Simulation summary

LAK gives a nanosheet of WMoS3Se in P2/m, no. 10 (2 layers) a hole effective mass mh* harmonically averaged over directions of 1.508 mₑ. r²SCAN predicts that the (100) surface plane of Pt2PdB in Cmcm, no. 63 (8.4 Å film) has an average nearest-neighbor distance ⟨dNN⟩ of 2.156 angstrom, a distance between the top and bottom atomic planes of the slab of 6.828 angstrom and a smallest interatomic separation of 2.060 angstrom. PBEsol+U predicts that Se substituting for Ge in Ni2GeO4 in Fd-3m (1 in 8) has a total magnetic moment per cell of 32 μ_B and a largest local magnetic moment (spin contribution) of 1.688 μ_B. WC predicts that the (001) surface plane of FeB in Pnma, no. 62 (7.9 Å film) has a work function φ of 4.83 eV. In the lab, FeB (Pnma) shows a work function of 3.6 eV. PBEsol predicts that a Cu substitutional on Zn (CuZn) (site 2 of 2) in Cd2ZnTe3 in P1, no. 1 (1 in 4) has a substitution energy E_sub of 1.11 eV. PBEsol gives the (100) surface plane of Sc2SbBi in Pbcm, no. 57 (8.3 Å film) a surface energy per unit area of 0.98 J/m^2. r²SCAN gives the (010) surface plane of Pt5Cu in Cmmm, no. 65 (11.6 Å film) a surface energy per unit area of 1.92 J/m^2. LDA predicts that the (0001) surface plane of Co in P6/mmm, no. 191 (8.8 Å film) has a work function φ of 5.26 eV. In experiments on Co (hcp, P63/mmc), the work function is 5.1 eV ((0001) face, 300 K, photoemission). HSE06 predicts that CoPt3Se8 in R-3m has a calculated bandgap energy of 0.00 eV. HSE06+D3(BJ) predicts that a Na substitutional on Ag (NaAg) in AgNCO in Cmcm, no. 63 (8.33% Na) has a calculated largest energy gap near the Fermi level of 3.721 eV and a calculated ε(lowest unoccupied) − ε(highest occupied) of 3.721 eV. When undoped AgNCO (Cmcm) is measured, the optical gap is 4.0 eV (optical). LDA gives a Sn substitutional on Al (SnAl) (site 2 of 4) in BaCa3Al8 in Cm, no. 8 (1 in 24) (remark: doubtful: it includes the strain energy of another functional's geometry) a substitution energy E_sub of -0.31 eV. r²SCAN gives a Ni substitutional on Al (NiAl) in Ti3AlC in R-3m, no. 166 (1 in 7) a density of states N(E) averaged over approximately EF ± 0.4 eV of 0.632 states/eV per atom. HSE06 gives the (001) surface plane of Au5Ag2In3 in C2/c, no. 15 (10.3 Å film) a work function φ of 4.46 eV. HSE06 predicts that a Sr substitutional on La (SrLa) in LaGa2Al2 in I4/mmm, no. 139 (1 in 9) has a density of states N(E) averaged over approximately EF ± 0.4 eV of 0.376 states/eV per atom. r²SCAN predicts that the (11-20) surface plane of CdIn4P4Se in R3m, no. 160 (8.4 Å film) has a calculated bandgap energy of 1.54 eV. r²SCAN gives neutral N at an interstitial site (N_i) in Ba3ScHf2O9 in P-3m1, no. 164 (30-atom cell) (remark: doubtful: the average over energy may be far from the value at the Fermi level itself, and can even change the other way) a density of states N(E) averaged over approximately EF ± 0.4 eV of 0.091 states/eV per atom.